Calculated properties

- half-Heusler MnNiSb in F-43m: PBE0 spin moment of Mn 4.14 μB, spin moment of Ni 0.04 μB; vs experimental value: ordered moment = 3.85 μB (for Mn, XMCD sum rules), ordered moment = 0.19 μB (for Ni, 15 K, polarized neutron scattering)
- TmAu<sub>3</sub> in Pmmn, no. 59: LDA lattice constant a 4.886 Å, lattice constant b 5.869 Å, lattice constant c 5.027 Å; vs experimental value: a = 5.068, b = 6.03, c = 4.93 Å (diffraction, on the paper's own axes)